compound, space group, system, theory, remark, result, expt.
PdCs2IClBr2, "Pm, No. 6", -, PET-OMat-S (machine-learned potential), -, ΔE_f -1.4 eV/atom, -
Ba2Au2Sn, C2/c, -, r2SCAN+rVV10, -, calculated VBM–CBM gap 0.0 eV, -
MoZrSe2Te2, "P2/m, No. 10", -, r2SCAN+rVV10, -, bulk elastic modulus 11 GPa, -
ordered Mg0.875Zn0.125, "P-6m2, No. 187", -1% [1-100] uniaxial strain, BEEF-vdW, doubtful, density of states within about 0.2 eV of the Fermi energy 0.348 states/eV per atom, -
Li4Au, "I4/m, No. 87", -, SevenNet-l3i5 (machine-learned potential), -, volume 16 Å^3/atom, -
Ni2Rh4WTa, "P1, No. 1", -, PET-OMat-S (machine-learned potential), -, ΔE_f -0.4 eV/atom, -
Mg2GeS4, "P-3m1, No. 164", -, DFT (PBEsol), -, volume 20 Å^3/atom, -
ordered Mg0.2Hg0.8Se0.4Te0.6, "R3m, No. 160", with the lattice vectors of MgCd4Se2Te3, DFT (r2SCAN), -, avg. NN distance r_NN 2.733 Å; mean distance d_avg of the 4 nearest atoms from the Hg site 2.759 Å, -
Co2BiAsS2, P21, -, PET-OMat-S (machine-learned potential), -, volume 16 Å^3/atom, -
ordered In0.125Ga0.625Al0.25As, "C2, No. 5", at 1.5 gigapascals, mBEEF, -, calculated smallest direct gap 1.160 eV, -
GaZnRuMn, "F-43m, No. 216", parallel spin alignment, optB86b-vdW, -, volume 13 Å^3/atom, -
Cs2HAuI6, I4/mmm, -, DFT (r2SCAN), -, calculated VBM–CBM gap 1.0 eV, -
ordered Ge0.5Si0.5O2, "F-43m, No. 216", -, DFT (PBEsol), -, ΔE_f -2.2 eV/atom, -
NiAuSn2, P21/m, -, DFT (PBEsol), -, minimum optical phonon frequency ω_min at the Γ point (imaginary modes negative) 60.77 cm^-1, -
β-acetonitrile (C2H3N), -, at 3 gigapascals, HSE12, -, calculated smallest direct gap 8.406 eV; hole effective mass (harmonic mean over directions) 1.374 mₑ, -
Ru4MoGe3, "I4/mmm, No. 139", -, DFT (PBEsol), -, magnetic moment 0.2 μB per atom, -
Mg3Pb3SSe5, "P3m1, No. 156", +4.5% [0001]/[1-100] shear strain, rSCAN, -, calculated VBM–CBM gap 0.7 eV, -
monoclinic CaSi2O5, -, -, hybrid DFT (HSE06), -, electron effective mass m* 0.45 mₑ, -
Co2TaMg, "Fm-3m, No. 225", -, DFT (LDA), -, density of states within about 0.2 eV of the Fermi energy 0.955 states/eV per atom; mean Fermi speed 2.664 10⁵ m/s; largest atomic spin magnetic moment 0.001 μB, -
Hf3NbRh12, Im-3m, -, DFT (PBEsol), -, density of states within about 0.4 eV of the Fermi energy 0.825 states/eV per atom, -
alpha-MnO2, -, -, AM05, not the ground state, hole effective mass (harmonic mean over directions) 5.045 mₑ; largest atomic spin magnetic moment 2.723 μB, MnO2 (P42/mnm): ordered moment = 2.34 μB (for Mn)
VSc2AsO8, "I-4, No. 82", -1% [001] uniaxial strain, DSH, -, calculated smallest direct gap 5.426 eV, -
Cu3GeO4, I-42m, -, TM, -, density of states within about 0.2 eV of the Fermi energy 0.601 states/eV per atom; degree of spin polarisation around E_F -86.85 %; largest atomic spin magnetic moment 0.306 μB, -
Cs2GeTe2, "Ibam, No. 72", -, hybrid DFT (HSE06), -, volume 47 Å^3/atom, -